Computed values

A neutral selenium monovacancy (site 1 of 3) in ordered CdSe0.75Te0.25 (P3m1) (32-atom host supercell, chemical potentials taken from the elemental phases) was studied in MACE-MPA-0 (machine-learned potential), where its energy of formation equals 2.8 eV.

Within PBEsol, a neutral lead monovacancy in ordered Sn0.5Si1.5Ge3Pb (P31m) (calculated in a cell of 36 atoms) (remark: doubtful) is found to have a net spin magnetisation per cell of 0.320 Bohr magnetons and a maximum site-projected spin moment of 0.018 Bohr magnetons.

Within PBE, zirconium on the tantalum site in TaSi2 (P3112) (substitution level 1/9) (remark: doubtful: it includes the strain energy of another functional's geometry) is found to have a substitution energy E_sub of -0.3 eV.

A neutral tungsten-on-titanium antisite in TiWAl4 (Amm2) (36-atom host supercell, chemical potentials taken from the elemental phases) was studied in r2SCAN (remark: doubtful: it includes the strain energy of another functional's geometry), where its energy of formation equals 1.7 eV.

Within LDA, ordered Mg0.5Zn0.5O (R-3m) is found to have a calculated maximum bandgap in the neighbourhood of the Fermi energy of 2.213 eV and a calculated energy of the lowest unoccupied state relative to the highest occupied state of 2.213 eV. In the lab, Mg0.5Zn0.5O (alloy, P63mc) shows a band gap of 4.5 eV (film).

Within PBE, the (11-20) surface plane of In2PBi (R3m) (film thickness 6.6 Å) is found to have a valence band maximum below the vacuum level of 4.4 eV.

Within LDA, a (110) slab of ordered Sc0.5Al0.5N (approx. thickness: 8 Å, orientation: {100} (parent cubic basis)) is found to have a calculated E_gap of 1.2 eV.

A substitutional nickel impurity in bcc Fe (substitution level 1/32) was studied in PBEsol, where its density of states within about 0.4 eV of the Fermi energy equals 0.970 states/eV per atom, its spin polarization ratio near the Fermi energy equals 22.59 % and its maximum site-projected spin moment equals 2.201 Bohr magnetons.

Within PBE+rVV10L, a neutral silicon-on-germanium antisite in ordered CoGe0.25Si0.75 (R3) (32-atom host supercell, chemical potentials taken from the elemental phases) (remark: doubtful: it includes the strain energy of another functional's geometry) is found to have an energy of formation of -0.8 eV.

Cadmium on the gallium site (site 3 of 3) in ordered Ga0.5Al0.5As (P3m1) (substitution level 1/9) was studied in r2SCAN (remark: doubtful: it includes the strain energy of another functional's geometry), where its substitution energy E_sub equals 1.3 eV.

Within RPBE, the (010) surface of InAlPAs (Cc) (8.2 Å film) is found to have a calculated E_gap of 1.4 eV.

ordered Mg0.5Zn0.125Cd0.375Te (R3m) was studied in PBE+D4, where its hole effective mass (harmonic mean over directions) equals 0.224 m_e and its enthalpy of mixing ΔH_mix from the R3m end members MgCdTe2 and MgZnTe2 equals 1.246 meV/atom.

The (110) surface plane of ordered Ta0.5Nb0.5Se4 (P422) (film thickness 8.3 Å) was studied in PBEsol, where its surface formation energy equals 0.2 J/m2.

gupeiite (Fe3Si) was studied in PBE, where its cell volume per atom equals 11 Å³/atom. As measured, it has a volume of 11.24 Å³/atom (diffraction).

Within PBEsol, the (111) surface plane of diamond (C) (H-capped slab of thickness 12.3 Å) is found to have an electron affinity (EA) of 0.8 eV.

Within LAK, CoAu3 (Pm-3m) (remark: not the ground state; doubtful: it includes the strain energy of another functional's geometry) is found to have an E_form of 0.2 eV atom⁻¹.